Calculated properties

With DFT-r2SCAN, we obtain for the lutetium scandium sulfide LuSc$_{2}$S$_{3}$ (space group P$\bar{3}$m1) a volume per atom of 18.2 A^3/atom.
With r2SCAN+rVV10, we obtain for CaMnSi$_{2}$O$_{6}$ (space group R$\bar{3}$) a magnetization M of 0.50 μ_B/atom.
With PET-OMAD-S+D3(BJ) (machine-learned potential), we obtain for In$_{4}$SnGeS$_{2}$ (space group I$\bar{4}$) a volume per atom of 28.1 A^3/atom.
With RPA@r2SCAN, we obtain for ZrNbCB (space group P4/mmm) (remark: doubtful: it includes the strain energy of another functional's geometry) a formation energy of -0.65 eV per atom.
With PET-OMat-S (machine-learned potential), we obtain for Ag$_{2}$In$_{2}$Se$_{3}$S (space group Pm) (under uniaxial strain of +2% in the [010] direction) an E(ε) − E(0) of 1.284 meV per atom and an axial stress under uniaxial loading (tensile positive) of 0.743 GPa.
With DFT-r2SCAN, we obtain for La$_{2}$Al$_{2}$SeS$_{3}$ (space group Pm) a D$_{calc}$ of 4.697 g/cm^3, a ⟨d$_{NN}$⟩ of 2.582 angstrom, an a-axis lattice constant of 5.882 angstrom, a lattice parameter b of 4.020 angstrom, a c of 8.064 angstrom and a ∠(a, c) of the conventional cell of 110.0 °.
Calculations on Cu$_{3}$PSe$_{4}$ (space group P$\bar{4}$3m) with PET-OMAD-S (machine-learned potential) yield a bulk elastic modulus of 73 GPa.
With DFT-PBEsol, we obtain for the calcium copper selenide CaCu$_{2}$Se$_{2}$ (space group P$\bar{3}$m1) a hole effective mass m$_{h}$* harmonically averaged over directions of 0.226 mₑ, an elastic stiffness constant C$_{11}$ of 125.7 GPa, an elastic stiffness constant C$_{12}$ of 51.46 GPa, an elastic stiffness constant C$_{13}$ of 45.48 GPa and an elastic stiffness constant C$_{33}$ of 122.4 GPa.
With r2SCAN+rVV10, we obtain for beta-GaS (under uniaxial strain of -2.25% in the [0001] direction) a theoretical bandgap energy of 1.72 eV. Experimentally, unstrained GaS (beta polytype, hexagonal, P63/mmc) has a band gap of 2.53 eV (300 K, photomodulated reflectance).
Calculations on MgHfSiO5 (space group Cc) (at 4 GPa) with DFT-r2SCAN (remark: without LO-TO splitting) yield a highest optical phonon frequency at Γ of 1018 cm⁻¹.
Calculations on InAl$_{2}$NAs$_{2}$ (space group Immm) with DFT-HSE06 yield a formation energy of -0.10 eV per atom.
With DFT-HSE06, we obtain for the cesium titanium selenide Cs$_{2}$TiSe$_{3}$ (space group Cmcm) (+1% equibiaxial strain in (010)) a theoretical E$_{g}$^dir of 1.946 eV, an E(ε) − E(0) of 0.875 meV per atom and a direction-averaged in-plane stress σ$_{ip}$ (positive for tension) of 0.389 GPa.